Compound & Space group & Method & Average volume per atom [Å3/atom] & experiment \\
\hline
orthorhombic AlGaSbAs & I2_12_12_1, no. 24 & optB88-vdW & 26.6 & - \\
antiperovskite Sr3NSb & Pm-3m & PBE & 28.4 & - \\
orthorhombic AlIn3As3Sb & Amm2, no. 38 & r2SCAN & 28.6 & - \\
tetragonal Th4O4SeS3 & I4mm, no. 107 & r2SCAN & 18.2 & - \\
tetragonal ZnMgO2 & P-4m2, no. 115 & PET-MAD-S 1.6 (machine-learned potential) & 11.8 & - \\
HfGeSi4N8 & I-4 & GFN1-xTB (tight binding) & 11.3 & - \\
hexagonal SnHf5C6 & P-62m, no. 189 & PBE & 15.0 & - \\
trigonal In2CO & P3m1, no. 156 & r2SCAN & 16.5 & - \\
monoclinic Al5PAs3Sb & Cm, no. 8 & PBEsol & 23.5 & - \\
cubic Cd4Te3Se & P-43m, no. 215 & PET-MAD-S 1.6 (machine-learned potential) & 33.6 & - \\
MnP-type IrSi & - & LDA & 13.9 & volume = 13.99 Å³/atom (diffraction) \\
monoclinic Bi5SbSeTe8 & Cm, no. 8 & PBE+D3(BJ) & 32.7 & - \\